## Fe3Pt (Fm-3m, no. 225)
DFT-r2SCAN results
cell volume per atom: 13.0 Å³ per atom
expt.: Fe3Pt (Pm-3m): volume = 12.97 Å³/atom (diffraction)

## AcGaO3 (Pm-3m, no. 221)
DFT-HSE06 results
cell volume per atom: 12.2 Å³ per atom

## TlZnAsO4 (P2_1, no. 4)
DFT-HSE06 results
cell volume per atom: 16.7 Å³ per atom

## NiGa2O4 (nickel gallium oxide) (Imma, no. 74)
r²SCAN+U results
cell volume per atom: 10.1 Å³ per atom

## Sn2Nb2O7 (P-1, no. 2), NM calculation
r²SCANh results
cell volume per atom: 14.8 Å³ per atom

## normal spinel magnesium orthostannate
DFT-HSE06 results
cell volume per atom: 11.2 Å³ per atom

## TbInGe2O7 (C2/c, no. 15)
DFT-r2SCAN results
cell volume per atom: 13.6 Å³ per atom

## YTa3N6 (Pnma, no. 62)
DFT (LDA) results
cell volume per atom: 11.8 Å³ per atom

## CaRh (Pm-3m)
DFT-r2SCAN results
cell volume per atom: 19.5 Å³ per atom

## Ba4Mo3O10 (I4/mmm, no. 139)
DFT-r2SCAN results
cell volume per atom: 14.3 Å³ per atom

## Sr3Mg7Sn4 (C2/m)
r²SCAN+rVV10 results
cell volume per atom: 27.1 Å³ per atom

## Ba16Sn7CS32 (P1)
r²SCAN+rVV10 results
cell volume per atom: 28.2 Å³ per atom

## La3RhIr (C2/m, no. 12)
DFT-r2SCAN results
cell volume per atom: 30.0 Å³ per atom

## Sc2SiTe (I41/amd)
DFT-r2SCAN results
cell volume per atom: 23.2 Å³ per atom

## Hf2TcRh (Fm-3m, no. 225)
DFT-r2SCAN results
cell volume per atom: 17.1 Å³ per atom

## Y2Te5 (Cmcm)
DFT-HSE06 results
cell volume per atom: 30.1 Å³ per atom

## Pd5B (P21/c)
DFT-PBEsol results
cell volume per atom: 13.5 Å³ per atom

## Al2IrO6 (P321, no. 150)
r²SCAN+rVV10 results
cell volume per atom: 9.4 Å³ per atom

## NaAg3TiSe4 (P-43m, no. 215)
r²SCAN+rVV10 results
cell volume per atom: 26.4 Å³ per atom

## Y4Al2O9 (P21/c)
DFT-r2SCAN results
cell volume per atom: 13.6 Å³ per atom
expt.: volume = 13.60 Å³/atom (293 K, diffraction)

## chalcopyrite copper indium selenide (I-42d, no. 122)
HSE06+D3 results
cell volume per atom: 23.7 Å³ per atom
expt.: volume = 24.30 Å³/atom (293 K, diffraction)

## KLaSiSe4 (P21)
r²SCAN+rVV10 results
cell volume per atom: 28.8 Å³ per atom

## Fe7(BP4O16)(PO4)4 (P1, no. 1)
r²SCAN+U results
cell volume per atom: 15.3 Å³ per atom

## SrMg2P2 (P-3m1, no. 164)
DFT-HSE06 results
cell volume per atom: 23.1 Å³ per atom